Simulation summary

crystal	symmetry	system	functional	result	expt.
Ni2In-type MnCoGe	-	-	r2SCAN	lattice parameter a 4.068 angstrom; unit-cell parameter c 5.323 angstrom	a = 4.067, c = 5.284 Å (neutron diffraction)
ZnHgPb8Se8Te2	Amm2, No. 38	-	PBEsol	enthalpy of formation -0.39 eV per atom	-
cinnabar CdTe	P3121	Bi substituting for Te, 1 in 12	mTASK	computed maximum gap around the Fermi energy 0.938 eV; computed ε(lowest unoccupied) − ε(highest occupied) 0.000 eV	undoped CdTe (zincblende, F-43m): band gap 1.4 eV
ZnGaNO	Pmc21, No. 26	-	HSE06	lattice parameter a 3.211 angstrom; lattice parameter b 5.615 angstrom; unit-cell parameter c 5.208 angstrom; ρ 5.840 g/cm3; mean nearest-neighbour (NN) spacing 1.921 angstrom; minimum atomic pair distance r_min 1.885 angstrom	-